PET-OMAD-S (machine-learned potential) gives PbAg2Se2 in P-3m1 a G_VRH of 16.85 GPa, a VRH Young's modulus of 46.12 GPa, a C11 of 80.02 GPa, a C12 of 47.68 GPa, a C13 of 47.02 GPa and a C33 of 82.05 GPa.
SOGGA predicts that Li2MgHgSb2 in P-4m2 has a G_VRH of 22.35 GPa, a VRH Young's modulus of 57.01 GPa, a C11 of 77.98 GPa, a C12 of 19.91 GPa and a C13 of 30.11 GPa.
MACE-MPA-0+D3(BJ) (machine-learned potential) gives Ge2BiSbSe6 in R3 a G_VRH of 10.54 GPa, a VRH Young's modulus of 27.27 GPa, a highest Γ-point phonon frequency of the simulation cell of 295.4 cm-1, an excess enthalpy over a mechanical mixture of R-3 GeBiSe3 and R-3 GeSbSe3 of 1.379 meV/atom and a Poisson's ratio (Hill) of 0.294.
PET-OMAD-S (machine-learned potential) predicts that ordered In0.2Ga0.4Al0.4P in Imm2 has a G_VRH of 39.73 GPa, a VRH Young's modulus of 101.7 GPa, a Poisson's ratio (Hill) of 0.280, a theoretical Vickers hardness (H_v, empirical model) of 5.999 GPa, an isotropic aggregate V_P of 5.987 km/s and a shear sound speed (polycrystalline) of 3.309 km/s.
PET-OMat-S (machine-learned potential) gives half-Heusler TaPtGa a G_VRH of 61.62 GPa, a VRH Young's modulus of 164.5 GPa, a C11 of 222.7 GPa, a C12 of 137.9 GPa, a C44 of 79.18 GPa and a Poisson's ratio (Hill) of 0.335.
PET-MAD-S 1.6 (machine-learned potential) predicts that InTiZnGa in Pmmm has a G_VRH of 42.93 GPa, a VRH Young's modulus of 110.6 GPa, a Poisson's ratio (Hill) of 0.288, an isotropic aggregate V_P of 4.438 km/s, a shear sound speed (polycrystalline) of 2.421 km/s and a Debye temperature from elastic constants of 313.4 K.
PET-MAD-S 1.6 (machine-learned potential) predicts that HgInAlTe4 in I-4 has a G_VRH of 14.73 GPa, a VRH Young's modulus of 37.35 GPa, a C11 of 39.19 GPa, a C12 of 15.99 GPa, a C13 of 23.29 GPa and a C33 of 39.37 GPa.
DFT-PBEsol predicts that ZrGe3Si2N8 in R-3m has a G_VRH of 151.7 GPa, a VRH Young's modulus of 374.1 GPa, a C11 of 475.0 GPa, a C12 of 133.5 GPa and a C13 of 118.0 GPa.
PET-OMat-S (machine-learned potential) gives ordered LaZn1.5Cd0.5 in P-6m2 a G_VRH of 19.66 GPa, a VRH Young's modulus of 51.86 GPa, a highest Γ-point phonon frequency of the simulation cell of 159.5 cm-1, a Poisson's ratio (Hill) of 0.319, an isotropic aggregate V_P of 3.325 km/s and a shear sound speed (polycrystalline) of 1.714 km/s.
PET-OMAD-S (machine-learned potential) gives RhPt3 in Pmmm a G_VRH of 85.32 GPa, a VRH Young's modulus of 231.7 GPa, a Poisson's ratio (Hill) of 0.358, an isotropic aggregate V_P of 4.440 km/s, a shear sound speed (polycrystalline) of 2.089 km/s and a Debye temperature from elastic constants of 286.3 K. Experimentally, RhPt3 (alloy, Fm-3m) has a Young's modulus of 201.3 GPa (compiled from Darling).
PET-MAD-S 1.6 (machine-learned potential) gives ordered Sn0.25Ge0.75Pb2 in P3m1 a G_VRH of 14.26 GPa, a VRH Young's modulus of 38.11 GPa, a C11 of 60.77 GPa, a C12 of 29.02 GPa, a C13 of 26.43 GPa and a C33 of 63.83 GPa.
PET-OMAD-S (machine-learned potential) gives Li3Lu2ScPt3Sn3 in Imm2 a G_VRH of 47.31 GPa, a VRH Young's modulus of 123.4 GPa, a Poisson's ratio (Hill) of 0.304, an isotropic aggregate V_P of 3.962 km/s, a shear sound speed (polycrystalline) of 2.102 km/s and a Debye temperature from elastic constants of 269.2 K.
PET-MAD-S 1.6 (machine-learned potential) gives KRb2Cu3AsP in R3m a G_VRH of 12.56 GPa, a VRH Young's modulus of 33.04 GPa, a highest Γ-point phonon frequency of the simulation cell of 375.9 cm-1, an excess enthalpy over a mechanical mixture of R-3m KRb2Cu3P2 and R-3m KRb2Cu3As2 of -1.242 meV/atom, a Poisson's ratio (Hill) of 0.315 and an isotropic aggregate V_P of 3.407 km/s.
MACE-MPA-0+D3(BJ) (machine-learned potential) gives ordered Sr0.75Ba0.25S in P4/mmm a G_VRH of 31.70 GPa, a VRH Young's modulus of 78.08 GPa, a C11 of 87.83 GPa, a C12 of 41.00 GPa, a C13 of 16.45 GPa and a C33 of 112.7 GPa.
PET-OMat-S (machine-learned potential) predicts that SrCaAuAg in F-43m has a G_VRH of 13.14 GPa, a VRH Young's modulus of 35.48 GPa, a C11 of 56.84 GPa, a C12 of 30.76 GPa, a C44 of 13.21 GPa and a Poisson's ratio (Hill) of 0.350.
SevenNet-0 (machine-learned potential) predicts that MgHgTe2 in Cm has a G_VRH of 11.06 GPa, a VRH Young's modulus of 30.04 GPa, a highest Γ-point phonon frequency of the simulation cell of 243.6 cm-1, a Poisson's ratio (Hill) of 0.359, an isotropic aggregate V_P of 2.998 km/s and a shear sound speed (polycrystalline) of 1.408 km/s.